Computed values

Experiment gives undoped O2Si (quartz, P3121) a band gap of 9.0 eV (approximate). When the point defect Cr(Si) in β-cristobalite O2Si in I-42d (1-in-16 replacement) is calculated with r2SCANh, the theoretical largest gap near E_F is 3.546 eV, the theoretical highest occupied to lowest unoccupied eigenvalue gap is 3.546 eV, the net spin magnetisation per cell is 2 μ_B and the maximum atom-resolved spin moment is 1.826 μ_B.

We ran BLYP+D3 on the point defect Pb(Al) in AlAs2Ga2P in C2 (1-in-6 replacement) and found that its theoretical largest gap near E_F is 0.602 eV and its theoretical highest occupied to lowest unoccupied eigenvalue gap is 0.000 eV.

We ran vdW-DF on N substituting for Ge (site 2 of 5) in Ge5Si in P21 (1 in 20) and found that its theoretical largest gap near E_F is 0.401 eV and its theoretical highest occupied to lowest unoccupied eigenvalue gap is 0.000 eV.

When Li2CrCl4 in C2/c is calculated with DD-RSH-CAM (remark: not the ground state; doubtful), the theoretical largest gap near E_F is 6.473 eV.

When the point defect P(Si) (site 7 of 9) in Ge7Si9 in Cm (3.7% P-doped) is calculated with HSE06, the theoretical largest gap near E_F is 0.954 eV and the theoretical highest occupied to lowest unoccupied eigenvalue gap is 0.000 eV.

When Lu substituting for Sb in Sb2Se2Te in R-3m (1 in 14) is calculated with HSE06+D3(BJ), the theoretical largest gap near E_F is 1.044 eV and the theoretical highest occupied to lowest unoccupied eigenvalue gap is 1.044 eV.

When the point defect Zn(Fe) (site 3 of 3) in Ba3Fe2O9Ti in P-3m1 (1-in-4 replacement) is calculated with rSCAN, the theoretical largest gap near E_F is 0.673 eV and the theoretical highest occupied to lowest unoccupied eigenvalue gap is 0.000 eV.

We ran HSE06 on the point defect P(Se) (site 4 of 7) in SSe7Sn3Ti in P3m1 (1-in-28 replacement) and found that its theoretical largest gap near E_F is 0.641 eV, its theoretical highest occupied to lowest unoccupied eigenvalue gap is 0.000 eV and its maximum atom-resolved spin moment is 0.216 μ_B.

When the neutral point defect Va(Se) (site 2 of 6) in β-BiKP2Se6 (40-atom supercell) is calculated with HSE06, the theoretical largest gap near E_F is 2.228 eV and the theoretical highest occupied to lowest unoccupied eigenvalue gap is 2.228 eV.

When the neutral point defect Va(Ti) in K2S3Ti in C2/c (24-atom supercell) is calculated with HSE06, the theoretical largest gap near E_F is 2.554 eV and the theoretical highest occupied to lowest unoccupied eigenvalue gap is 2.554 eV.

Experiment gives undoped BaNb2O6 (C2221) a band gap of 3.84 eV (powder, diffuse reflectance). When a neutral Ba interstitial in BaNb2O6 in C2/m (27-atom cell) is calculated with PBEsol, the theoretical largest gap near E_F is 2.207 eV and the theoretical highest occupied to lowest unoccupied eigenvalue gap is 0.603 eV.

In the lab, undoped MgN2Si (Pna21) shows a band gap of 5.6 eV (X-ray emission and absorption). When the point defect Pt(Si) in beta-NaFeO2-type MgN2Si (1-in-8 replacement) is calculated with PBEsol, the theoretical largest gap near E_F is 1.654 eV and the theoretical highest occupied to lowest unoccupied eigenvalue gap is 0.203 eV.

When CdHg4Mg2Te7 in Cm is calculated with B3LYP, the theoretical largest gap near E_F is 0.807 eV and the theoretical highest occupied to lowest unoccupied eigenvalue gap is 0.807 eV.

We ran DSH on Gd2Ge2O7 in C2/m and found that its theoretical largest gap near E_F is 7.226 eV, its theoretical highest occupied to lowest unoccupied eigenvalue gap is 7.226 eV and its maximum atom-resolved spin moment is 6.978 μ_B.

When Ag6Mn6Na6STe11 in P31m is calculated with HSE06 (remark: not the ground state), the theoretical largest gap near E_F is 1.202 eV, the theoretical highest occupied to lowest unoccupied eigenvalue gap is 1.202 eV and the maximum atom-resolved spin moment is 4.644 μ_B.

Experimentally, undoped CdTe (F-43m) has a band gap of 1.45 eV (bulk). We ran HSE06 on Nb substituting for Cd in zinc-blende CdTe in F-43m (25% Nb) (remark: doubtful: the moment doesn't fit the electron count, so bands are partly filled on this k-mesh) and found that its theoretical largest gap near E_F is 0.659 eV, its theoretical highest occupied to lowest unoccupied eigenvalue gap is 0.000 eV, its net spin magnetisation per cell is 2.749 μ_B and its maximum atom-resolved spin moment is 1.897 μ_B.

When Ba2V3O9 in P21 is calculated with HSE06, the theoretical largest gap near E_F is 2.887 eV, the theoretical highest occupied to lowest unoccupied eigenvalue gap is 2.887 eV and the maximum atom-resolved spin moment is 0.781 μ_B.

We ran r2SCAN+rVV10 on the point defect Cd(Sc) in La2O7ScTa in Imma (1-in-4 replacement) and found that its theoretical largest gap near E_F is 3.433 eV and its theoretical highest occupied to lowest unoccupied eigenvalue gap is 0.221 eV.

We ran r²SCAN on the point defect B(Ge) (site 1 of 9) in Ge9Si5 in Imm2 (1-in-18 replacement) and found that its theoretical largest gap near E_F is 0.474 eV and its theoretical highest occupied to lowest unoccupied eigenvalue gap is 0.000 eV.

We ran r2SCAN+SOC on the point defect Ge(Si) (site 5 of 5) in C8Si7Sn in Pmm2 (3.57% Ge-doped) and found that its theoretical largest gap near E_F is 1.328 eV and its theoretical highest occupied to lowest unoccupied eigenvalue gap is 1.328 eV.

When the neutral point defect In(Al) (5-fold site) in Al2InN6Sc3 in Cm (36-atom supercell) is calculated with HSE06, the theoretical largest gap near E_F is 2.602 eV and the theoretical highest occupied to lowest unoccupied eigenvalue gap is 2.602 eV.

In the lab, undoped MgCu2SiS4 (Pmn21) shows a band gap of 3.2 eV (powder, UV/Vis/NIR diffuse reflectance). We ran HISS on Sc substituting for Cu in MgCu2SiS4 in Pmn21 (1 in 8) (remark: doubtful: this method may have relaxed the cell to another structure than the given one) and found that its theoretical largest gap near E_F is 1.977 eV and its theoretical highest occupied to lowest unoccupied eigenvalue gap is 0.873 eV.

When the neutral point defect Va(Lu) in LuO5ScZr in Cmc2_1 (32-atom supercell) is calculated with HSE06, the theoretical largest gap near E_F is 3.032 eV, the theoretical highest occupied to lowest unoccupied eigenvalue gap is 2.147 eV, the net spin magnetisation per cell is 3 μ_B and the maximum atom-resolved spin moment is 0.828 μ_B.

We ran LDA on a neutral Ti-on-Ge antisite (site 2 of 2) in HfTiGe2O8 in Imm2 (24-atom cell) and found that its theoretical largest gap near E_F is 1.697 eV and its theoretical highest occupied to lowest unoccupied eigenvalue gap is 1.697 eV.